According to r²SCAN, the (10-14) surface of AuHf2(PO4)3 (R-3c) (remark: perhaps lowered by a distortion) has a surface energy σ of 0.67 J/m². At the r2SCAN+rVV10 level, lithium gallate (No. 62) shows a cell volume per atom of 8.5 Å³/atom. In experiments on LiGaO2 (Pna21), the volume is 10.75 Å³/atom (diffraction). At the r²SCAN level, MoReB4 (No. 187) shows a magnetization M of 0.00 μ_B/atom. According to r2SCAN+D4, Fr2Li11Bi3Te2 (No. 160) has a magnetization M of 0.00 μ_B/atom. According to r²SCAN, Nb3Ru4Al8 (No. 225) has a ρ of 6.65 g/cm³, a formation energy with respect to competing phases of 94 meV/atom, a cohesive energy Ec of 5.45 eV atom⁻¹ and a total DOS at the Fermi energy of 0.44 per eV per atom. At the r2SCAN+rVV10 level, CdSn2As2 (No. 166) shows a magnetization M of 0.00 μ_B/atom. According to r²SCAN, Na2SiB3 (R-3m) has a bulk modulus B0 of 55 GPa. At the r²SCAN level, CaTh(AsO4)(PO4) (No. 119) shows a G-modulus of 45 GPa and a Young's modulus E of 121 GPa.